Calculated properties

| crystal | space group | system | functional | remark | result | measured |
|---|---|---|---|---|---|---|
| IrOS | Cmmm | - | MACE-MPA-0 (machine-learned potential) | - | lowest optical phonon frequency at Γ (imaginary shown as negative) -90.62 1/cm | - |
| ilmenite-type LiTaO3 | No. 148 | - | MACE-MPA-0 (machine-learned potential) | without LO-TO splitting | highest-frequency Γ mode without LO–TO splitting 786 1/cm | - |
| ordered Hf0.5Zr0.5O2 | No. 65 | - | r2SCAN meta-GGA | - | relative energy E_rel (reference: C2/m structure) 10.40 meV per atom | - |
| ordered Sc0.75In0.25N | No. 12 | (001) plane strained biaxially by -1% | DFT-LDA | - | calculated minimum vertical band gap 1.403 eV | - |
| LiBaPrTeO6 | F-43m | - | LDA+U | doubtful | density of states N(E) averaged over approximately E_F ± 0.2 eV 0.769 states/eV per atom; near-E_F spin polarization 100 %; maximum spin magnetic moment on a single atom 1.980 μ_B | - |
| In3NAs2 | Imm2 | +2% biaxial strain in the (001) plane | WC | - | V/N 24 Å³ per atom | - |
| ordered MgSn0.5Si0.5O3 | No. 146 | lattice parameters set to Mg2GeSiO6 values | MACE-MPA-0 (machine-learned potential) | - | lowest optical phonon frequency at Γ (imaginary shown as negative) 205.7 1/cm | - |
| CoNiSnS4 | No. 8 | - | MACE-MPA-0 (machine-learned potential) | - | E_form -0.3 eV/atom | - |
| SbGa3N4 | No. 6 | - | GFN1-xTB (tight binding) | - | lowest optical phonon frequency at Γ (imaginary shown as negative) 64.13 1/cm | - |
| CoCu2 | No. 225 | - | DFT (PBE) | - | density of states N(E) averaged over approximately E_F ± 0.2 eV 1.509 states/eV per atom; average Fermi velocity 1.887 10⁵ m/s; near-E_F spin polarization -76.98 %; maximum spin magnetic moment on a single atom 1.594 μ_B | - |
| YGaN2 | No. 156 | - | DFT (PBE) | without LO-TO splitting | highest-frequency Γ mode without LO–TO splitting 606 1/cm | - |
| WSSe | No. 160 | (0001) plane strained biaxially by +0.75% | GW (G0W0 from PBE) | - | calculated electronic band gap 1.2 eV | WSSe (R3m): optical gap = 1.77 eV (film, 1 layer, 295 K, micro-photoluminescence peak) |
| ordered Hf0.5Zr1.5CGe | No. 35 | - | SevenNet-0 (machine-learned potential) | doubtful: it relaxed to a cell whose proportions differ from the given one's by over 8% | V/N 21 Å³ per atom | - |
| NbSiC2 | No. 186 | under 4 GPa | rVV10 | - | electronic DOS g(E_F) 0.462 states/eV per atom | - |
| Fe2CoNiB2 | No. 28 | (001) plane strained biaxially by +1.5% | DFT (PBEsol) | - | density of states N(E) averaged over approximately E_F ± 0.4 eV 0.885 states/eV per atom; near-E_F spin polarization -31.47 %; maximum spin magnetic moment on a single atom 1.826 μ_B; mean in-plane stress σ_∥ (positive = tensile) 5.827 GPa | - |
| ordered Cd0.8Hg0.2S | No. 44 | - | HSE06+D3(BJ) | - | calculated minimum vertical band gap 1.757 eV | - |
| SrCu2O3 | No. 65 | (001) plane strained biaxially by -3% | DFT (PBE) | - | V/N 13 Å³ per atom | - |
| MgFeClBr3 | - | isolated sheet, uniaxial strain of +2% in the sheet plane, transverse to the shortest primitive vector | DFT (PBEsol) | - | lateral strain ε_lat (in-plane) -0.483 % | - |
| NaBiF4 | No. 166 | - | PET-MAD-S 1.6+D3(BJ) (machine-learned potential) | - | lowest optical phonon frequency at Γ (imaginary shown as negative) 79.95 1/cm | - |
| ordered Cd0.2Hg0.8S | No. 44 | - | SevenNet-l3i5 (machine-learned potential) | - | VRH shear modulus G 14.22 GPa; VRH Young's modulus 38.99 GPa; ν_H 0.371; isotropic aggregate V_P 3.237 km/s; transverse wave speed c_T in a polycrystalline solid 1.465 km/s; Debye temperature from elastic constants 164.0 K | - |
| ZrMo5N6 | No. 12 | (001) plane strained biaxially by -0.8% | r2SCAN meta-GGA | - | V/N 10 Å³ per atom | - |
| Cs2SiF6 | No. 225 | under uniaxial strain of -1% in the [111] direction | DFT (PBEsol) | - | static dielectric constant ε_0 6 | - |
| Mg2ZnO3 | No. 164 | under uniaxial strain of -0.8% in the [0001] direction | DFT (PBEsol) | - | V/N 9 Å³ per atom | - |
| ScNi6AsP3 | P-6m2 | +2.4% uniaxial strain along [0001], other dimensions held | DFT (PBE) | - | mean distance to the closest neighbouring atom 2.332 angstrom; distance from nickel to the closest atom in its first coordination shell 2.202 angstrom; maximum first-shell bond length around nickel 2.797 angstrom | - |
| CuAl | No. 221 | - | AM05 | - | density of states N(E) averaged over approximately E_F ± 0.2 eV 0.320 states/eV per atom; average Fermi velocity 8.399 10⁵ m/s | - |
| Fe2PtPdNi8 | No. 6 | under uniaxial strain of -4.5% in the [001] direction | EAM (force field) | - | strain-induced change in total energy 7.749 meV per atom; axial stress under uniaxial loading (tensile positive) -3.790 GPa | - |
| CoNiGe4 | No. 166 | lattice parameters set to RuNiGe4 values | DFT (PBEsol) | - | density of states N(E) averaged over approximately E_F ± 0.2 eV 0.409 states/eV per atom | - |
| zinc-blende BeS | - | - | DFT (PBEsol) | - | V/N 14 Å³ per atom | - |
| WMoSe4 | P-6m2 | - | GW (G0W0 from PBE) | - | calculated electronic band gap 1.2 eV | Mo0.5W0.5Se2 (monolayer, P63/mmc): optical gap = 1.63 eV (monolayer, 12 K, photoluminescence) |
| NiGaSn | I4mm | - | PET-OMat-S (machine-learned potential) | - | lowest optical phonon frequency at Γ (imaginary shown as negative) 30.89 1/cm | - |
| ScCo6Sn4Ge2 | No. 191 | - | DFT (PBE) | - | magnetic moment 0.0 μB/atom | - |
| Pb3HgMgTe5 | R3m | at 4 GPa | DFT (PBE) | - | change in cell volume -7.805 % | - |